When 3R-ScAgO₂ is calculated with r²SCAN, the average volume per atom is 14 Å³ per atom.

When C10F8 [P21/c] is calculated with r²SCAN+D4, the average volume per atom is 12 Å³ per atom. In experiments on it, the volume is 11.76 Å³/atom (100 K, diffraction).

When tetragonal Pd₂AuSn [P4/mmm, No. 123] is calculated with SCAN+rVV10, the average volume per atom is 17 Å³ per atom.

When orthorhombic C₂N₂S₂Se [Pnma, No. 62] (at a pressure of 1 GPa) is calculated with HSE06+D3(BJ), the average volume per atom is 18 Å³ per atom. In the lab, C2N2S2Se (Pnma) at ambient pressure shows a volume of 20.39 Å³/atom (diffraction).